{"formula": "In2AsN", "sg": "#123", "xc": "rev-vdW-DF2", "atomic volume [Å^3/atom]": 18.6}
{"formula": "AgTeF6", "sg": "#225", "xc": "PET-MAD-S 1.6 (machine-learned potential)", "atomic volume [Å^3/atom]": 20.1}
{"formula": "B2 NiAl", "sg": "Pm-3m", "xc": "LDA", "atomic volume [Å^3/atom]": 11.4, "experimental value": "volume 11.96 Å³/atom (diffraction)"}
{"formula": "LaNbAl4", "sg": "#216", "xc": "r2SCAN", "atomic volume [Å^3/atom]": 19.2}
{"formula": "Ga4NP2Sb", "sg": "#156", "case": "-1% uniaxial strain along [1-100]", "xc": "MACE-MPA-0 (machine-learned potential)", "atomic volume [Å^3/atom]": 20.3}
{"formula": "Ba2SrCaTe4", "sg": "#65", "xc": "r²SCAN+D3(BJ)", "atomic volume [Å^3/atom]": 39.2}
{"formula": "MoNb2TaC4", "sg": "#47", "xc": "r²SCAN-L", "atomic volume [Å^3/atom]": 11.1}
{"formula": "tungstenite (WS2)", "sg": "#194", "case": "+0.75% biaxial strain in the (0001) plane", "xc": "vdW-DF", "atomic volume [Å^3/atom]": 20.0, "experimental value": "unstrained WS2 (P63/mmc): volume 17.68 Å³/atom (diffraction)"}
{"formula": "HfNbSe4", "sg": "P2/m", "xc": "rVV10", "atomic volume [Å^3/atom]": 24.1}
{"formula": "AlInGa4P4Sb2", "sg": "#1", "xc": "PBEsol", "remark": "doubtful: it relaxed to a cell whose proportions differ from the given one's by over 8%", "atomic volume [Å^3/atom]": 23.5}
{"formula": "Pd3In", "sg": "#221", "case": "-1.5% biaxial strain in the (111) plane", "xc": "PBEsol", "atomic volume [Å^3/atom]": 15.4}
{"formula": "ordered Mg0.5Zn0.5O", "sg": "#187", "case": "at 2 GPa", "xc": "PBEsol", "atomic volume [Å^3/atom]": 11.0}
{"formula": "MoRhCu4", "sg": "F-43m", "xc": "LDA", "atomic volume [Å^3/atom]": 11.9}
{"formula": "ZrNbMoRu", "sg": "#216", "xc": "r2SCAN", "atomic volume [Å^3/atom]": 16.9}
{"formula": "CdPbF6", "sg": "#148", "case": "+1.5% biaxial strain in the (0001) plane", "xc": "PET-MAD-S 1.6 (machine-learned potential)", "atomic volume [Å^3/atom]": 16.1}
{"formula": "Fr2KTl3Cl6", "sg": "Amm2", "xc": "r2SCAN", "atomic volume [Å^3/atom]": 37.8}